First-principles data

CsVSe2 [P-1, no. 2] / r²SCAN / theoretical bandgap energy: 0.51 eV
CuHg2InSe4 [Cm, no. 8] / HSE / theoretical bandgap energy: 0.24 eV
NaSbF6 [Fm-3m, no. 225] / HSE / theoretical bandgap energy: 7.78 eV
ZnIn2P2 [P-6m2, no. 187] / HSE / theoretical bandgap energy: 1.02 eV
K2Na2OCl2 [I4/mmm, no. 139] / HSE / theoretical bandgap energy: 3.47 eV
CaMgSi2As4 [I-4, no. 82] / GW (G0W0 from r2SCAN) / theoretical bandgap energy: 1.62 eV
KAgF4 [I4/mcm, no. 140] / r2SCANh / theoretical bandgap energy: 3.35 eV
Mn4Si3C [P-43m, no. 215] / r²SCAN / theoretical bandgap energy: 0.00 eV
CaGeF6 [Fm-3m, no. 225] / HSE / theoretical bandgap energy: 8.82 eV
Pd3Tl2S2 [R-3m, no. 166] / r²SCAN / theoretical bandgap energy: 0.00 eV
CaMgP2Se6 [P-1, no. 2] / r2SCAN+rVV10 / theoretical bandgap energy: 2.34 eV
SrPd2Bi2 [I4/mmm, no. 139] / r²SCAN / theoretical bandgap energy: 0.00 eV [lab value: SrPd2Bi2 (CaBe2Ge2 type, P4/nmm): band gap = 0 eV (a metal, no gap)]
Rh2TeBr4Cl [P-1, no. 2] / HSE / theoretical bandgap energy: 1.71 eV
Rh / r²SCAN / theoretical bandgap energy: 0.00 eV [lab value: band gap = 0 eV (a metal, no gap)]
Rb2Tl2In [Fmm2, no. 42] / HSE / theoretical bandgap energy: 0.00 eV
MnFeF5 [P4/n, no. 85] / r2SCAN+U / theoretical bandgap energy: 2.77 eV